Ce2NCl3 (Ibam): calculated and measured properties

Volume
- calculated, r2SCAN: 23.97 Å³/atom
- calculated, r²SCAN+U: 24.08 Å³/atom
- experiment: 23.98 Å³/atom (293 K, diffraction)